DFT results

orthorhombic Fe5Ni3 intermetallic (Cmmm, no. 65)
functional: SevenNet-l3i5 (machine-learned potential)
remark: without LO-TO splitting
highest zone-center phonon: 275 cm⁻¹

S3 Se1 Sn4, ultrathin sheet, ε_biax = +0.75% in plane
functional: DFT-PBEsol
remark: doubtful
ionization energy: 4.3 eV

hexagonal-diamond germanium, -2.4% isotropic strain within the (10-10) plane
functional: GFN1-xTB (tight binding)
volume: 24 Å³ per atom
observed: unstrained Ge (Fd-3m): volume 22.63 Å³/atom (298 K, diffraction)

orthorhombic BaPbTi2O6 (barium lead titanium oxide) (Pmm2, no. 25), +3% equibiaxial strain in (100), other strain components zero
functional: AM05
remark: doubtful: it relaxed to a cell whose proportions differ from the given one's by over 8%
hole mass (harmonic mean over directions): 1.181 m_e
energy relative to the unstrained cell: 13.31 meV/atom
mean in-plane stress, positive in tension: 5.321 GPa

CuBr2, sheet
functional: MS2
magnetic moment: 0.3 μB per atom

Ga2AlPAs2 (Imm2), +2.4% uniaxial strain along [001], other dimensions held
functional: HSE06@PBE
computed band gap: 1.6 eV

trigonal Mo1 S1 Se3 W1 (P3m1, no. 156)
functional: DFT-PBEsol
remark: doubtful: it includes the strain energy of another functional's geometry
formation energy: -0.7 eV per atom

NbOSe (Cmmm)
functional: WC
remark: doubtful: it includes the strain energy of another functional's geometry
formation energy: -1.5 eV per atom